Calculated properties

With GGA-PBE, we obtain for In2PAs [R3m] a cell volume per atom of 28.0 Å³ per atom.
Experiment gives Si (Fd-3m) a volume of 20.02 Å³/atom (298 K, diffraction). Calculations on diamond cubic Si [Fd-3m] with revPBE yield a cell volume per atom of 20.8 Å³ per atom.